DFT results

AlSiS (R-3m) / r2SCAN+D4 / maximum over directions of the lattice thermal conductivity (LTC) at 300 K using r²SCAN with a dispersion correction 43.5 W/m·K
Cu3V2O8 (P-1) / hybrid DFT (HSE06) (remark: without scattering by spins) / aa component of the lattice thermal conductivity tensor at 300 K (phonon Boltzmann equation, DFT-HSE06) 9.30 W/m·K / b-axis lattice thermal conductivity at 300 K (HSE06, phonon BTE) 9.95 W/m·K / κ_L,c (300 K, BTE, HSE06) 5.19 W/m·K / isotropic average of κ_l at 300 K in the absence of isotopic disorder (HSE06 Boltzmann transport calculation) 8.06 W/m·K / phonon thermal conductivity in the direction of highest conductivity at 300 K from HSE06 Boltzmann transport calculations 12.20 W/m·K
AlGa2N3 (Imm2) / HSE06 with spin-orbit coupling / CB-edge spin splitting Δ_c from HSE06 0.000 meV / HSE06+SOC band gap 3.78 eV / VBM spin splitting (HSE06) 0.000 meV / HSE06 linear spin-splitting constant α_VBM 0.0033 eV Å / coefficient of the k-linear term in the conduction-band-edge spin splitting calculated with HSE06 0.00 eV Å / direct–fundamental bandgap difference ΔE_g in HSE06 with SOC 0.00 eV [observed: AlGa2N3 (alloy, P63mc): band gap = 4.09 eV (film, photoluminescence peak)]
Na2MgSnS4 (P2/m) / r2SCAN+rVV10 / bulk modulus B_0 54 GPa
Sc3InS6 (C2/c), temperature: 900, bands: hse06, carriers: holes, doping: 19 / perturbation theory (r2SCAN) / electronic dielectric constant supplied to AMSET 7.0
BiNaGeTe3 (P3m1) / AMSET without the carriers' screening of phonons (r2SCAN's bands fitted to HSE06's, with spin-orbit coupling) / μ_n at 600 K from AMSET 35 cm2/V·s / maximum n-type power factor at 600 K (AMSET) 7.1 μW/(cm K²) / thermoelectric power from AMSET for 10¹⁹ electrons/cm³ at 600 K -277 μV K⁻¹ / ZT at optimal n-type doping (T = 600 K, assumed κ_L) 0.34 / AMSET-calculated n-type mobility at 600 K along the axis with the second-highest mobility 52 cm2/V·s / polar optical phonon scattering rate of electrons in the pure crystal at 600 K 131.9 per ps
ScCuSe2 (C2/m) / DFT (r2SCAN) / bulk modulus B_0 62 GPa
(111)-oriented Pd5Fe3 surface (Cmmm) / DFT (r2SCAN) / work function 4.44 eV
Mg2InCr3S8 (R-3m) / DFT (r2SCAN) / G 34 GPa / Young's modulus of elasticity 90 GPa
MgZrNb2O8 (P2), (010) surface / DFT (r2SCAN) (remark: may be polar) / surface energy γ 1.42 J/m²
InMgAgSe3 (Cm) / r2SCAN+rVV10 / formation enthalpy -0.80 eV atom⁻¹
AlCdCuTe3 (Cm) / r2SCAN with independent particles and HSE06's gap / difference in optical absorption threshold between polarizations 0.30 eV / high-frequency dielectric constant ε_∞ in the independent-particle approximation 7.82 / theoretical maximum solar cell efficiency for a film 500 nm thick 25.9 % / abs. coeff. (589 nm) 3.60 per μm